DFT results

With r2SCAN meta-GGA, we obtain for In6GaSbAs6 (R3m) (under an applied pressure of 1 GPa) a cell length a of 4.300 Å, a length of lattice vector c of 73.67 Å, a density of 5.617 g/cc, an avg. NN distance rNN of 2.605 Å, a shortest In nearest-neighbour distance of 2.630 Å and a d_max from In to its first coordination shell of 2.820 Å.
Calculations on ordered Si0.5Sn0.5 (P63mc) with DFT (PBEsol) yield a cell length a of 4.237 Å, a length of lattice vector c of 20.78 Å, a density of 4.525 g/cc, an avg. NN distance rNN of 2.593 Å, a shortest Si nearest-neighbour distance of 2.591 Å and a d_max from Si to its first coordination shell of 2.610 Å.
With DFT (PBEsol), we obtain for manganese(II) telluride (P63/mmc) a cell length a of 3.971 Å, a density of 7.173 g/cc, an avg. NN distance rNN of 2.766 Å and a shortest Mn nearest-neighbour distance of 2.766 Å. Measurements on it find a = 4.12, c = 6.7 Å (NiAs type, composition may deviate from nominal). Measurements on MnTe (α, NiAs type, P63/mmc) find a density of 6.14 g/cm³ (from older lattice constants, X-ray lattice constants).
With DFT (PBEsol), we obtain for ScAlN2 (P-3m1) (+1.5% biaxial strain in the (0001) plane) a cell length a of 3.067 Å, a length of lattice vector c of 14.73 Å, a density of 4.149 g/cc, an avg. NN distance rNN of 2.144 Å, a shortest N nearest-neighbour distance of 2.095 Å and a d_max from N to its first coordination shell of 2.204 Å.
With DFT (PBEsol), we obtain for SnGe4Si (C2) a cell length a of 8.490 Å, a unit cell dimension b of 8.506 Å, a length of lattice vector c of 7.133 Å, a density of 5.639 g/cc, an avg. NN distance rNN of 2.478 Å and a lattice parameter β (conventional cell) of 90.24 degrees.
Calculations on SbCoS3 (P4mm) with rev-vdW-DF2 yield a cell length a of 4.252 Å, a length of lattice vector c of 5.315 Å, a density of 4.785 g/cc and an avg. NN distance rNN of 2.288 Å.
Calculations on BeZn2 (Amm2) (+1% (100) biaxial strain) with DFT (PBE) yield a cell length a of 4.018 Å, a unit cell dimension b of 2.694 Å, a length of lattice vector c of 14.22 Å, a density of 6.034 g/cc, an avg. NN distance rNN of 2.526 Å and a shortest Zn nearest-neighbour distance of 2.489 Å.
Calculations on ordered In0.5Ga0.5S0.25Se0.75 (P3m1) with PBE+D3(BJ) yield a cell length a of 3.851 Å, a length of lattice vector c of 16.18 Å, a density of 5.100 g/cc, an avg. NN distance rNN of 2.541 Å, a shortest Se nearest-neighbour distance of 2.502 Å and a d_max from Se to its first coordination shell of 2.619 Å.
With DFT (PBE), we obtain for TiNiSi4 (Amm2) (under an applied pressure of 4 GPa) a cell length a of 3.590 Å, a unit cell dimension b of 3.524 Å, a length of lattice vector c of 12.42 Å, a density of 4.628 g/cc, an avg. NN distance rNN of 2.456 Å and a shortest Ni nearest-neighbour distance of 2.438 Å.
Calculations on FeCoNiAl (P4mm) with DFT (PBEsol) yield a cell length a of 2.867 Å, a length of lattice vector c of 5.514 Å, a density of 7.343 g/cc and an avg. NN distance rNN of 2.431 Å.
With DFT-LDA, we obtain for PdNiSi2 (Pmn21) (ε_[001] = +2%, uniaxial) a cell length a of 3.332 Å, a unit cell dimension b of 5.337 Å, a length of lattice vector c of 5.900 Å, a density of 7.006 g/cc, an avg. NN distance rNN of 2.325 Å and a shortest Si nearest-neighbour distance of 2.321 Å.
Calculations on wurtzite indium(III) antimonide (+1.6% (0001) biaxial strain) with DFT (PBE) yield a cell length a of 4.756 Å, a length of lattice vector c of 7.641 Å, a density of 5.250 g/cc, an avg. NN distance rNN of 2.887 Å, a shortest In nearest-neighbour distance of 2.887 Å and a d_max from In to its first coordination shell of 2.900 Å. Experimentally, InSb (P63mc) has a = 4.571, c = 7.522 Å (nanostructure, X-ray diffraction). Experimentally, unstrained InSb (cubic, F-43m) has a density of 5.78 g/cm³.